DFT results

Q: What does HSE06 give for Cd2Au2O7 [Fd-3m, no. 227]?
A: The calculated band gap is 1.2 eV.

Q: What does HSE06 give for GdCuO2 [R-3m]?
A: The calculated band gap is 3.9 eV.

Task: estimate the HSE06 result for Tl2UO4 [I4/mmm, no. 139].
Answer: calculated band gap 3.1 eV

In experiments on In2O3 (Ia-3), the optical gap is 3.75 eV (undoped).
Task: estimate the HSE06 result for In2O3 [Pbcn].
Answer: calculated band gap 2.5 eV

Task: estimate the HSE06 result for NaTaN2 [P-62m, no. 189].
Answer: calculated band gap 3.5 eV

Task: estimate the HSE06 result for Na2USiO6 [P4_2/m, no. 84].
Answer: calculated band gap 4.2 eV

Task: estimate the r2SCAN result for Ta15W48Cu [Im-3m, no. 229] (no spin).
Answer: calculated band gap 0.0 eV

Task: estimate the r2SCAN+rVV10 result for Rb2MgP2S6 [Pnnm, no. 58].
Answer: calculated band gap 3.0 eV

Task: estimate the an optimally tuned hybrid with spin-orbit coupling result for CsAs2S3 [Imm2, no. 44].
Answer: calculated band gap 3.3 eV

Task: estimate the HSEsol result for La3Mg4Cd4Hf2Ta3O24 [P1].
Answer: calculated band gap 4.8 eV

Task: estimate the HSE06 result for Rb2CaF4 [I4/mmm].
Answer: calculated band gap 8.1 eV

Q: What does PBEsol give for V14Cd3C7 [P-3m1, no. 164]?
A: The calculated band gap is 0.0 eV.

Task: estimate the r2SCAN+rVV10 result for Y2HfTe4S [Pnma, no. 62].
Answer: calculated band gap 0.9 eV

Q: What does HSE06 give for LiMgB3C3 [P6_322, no. 182]?
A: The calculated band gap is 1.7 eV.

Q: What does HSE06 give for Mg3MoO6 [R3, no. 146]?
A: The calculated band gap is 3.9 eV.

Task: estimate the HSE06 result for BeAl2SiO6 [P-1].
Answer: calculated band gap 5.2 eV

Task: estimate the HSE06 result for GdBi23TeSe29S6 [Cm].
Answer: calculated band gap 0.7 eV

Task: estimate the r2SCAN result for NiZnGe [P6_3/mmc, no. 194].
Answer: calculated band gap 0.0 eV

Task: estimate the HSE06 result for SbAsO4 [C2221].
Answer: calculated band gap 4.4 eV

Q: What does HSE06 give for SrBiO3 [R-3, no. 148]?
A: The calculated band gap is 1.3 eV.

Task: estimate the r2SCAN+U result for HgFe16Ge7O32 [Cm].
Answer: calculated band gap 0.1 eV

Task: estimate the r2SCAN result for Ti10Bi3O5 [C2/m, no. 12].
Answer: calculated band gap 0.0 eV

Experiment gives MgAl2S4 (Pnma) a band gap of 4.14 eV (single crystal, 300 K, optical energy gap).
Q: What does HSE06 give for MgAl2S4 [Pnma]?
A: The calculated band gap is 4.1 eV.

Task: estimate the PBEsol result for ErRh3Be2 [Imma, no. 74] (remark: 4f levels left out).
Answer: calculated band gap 0.0 eV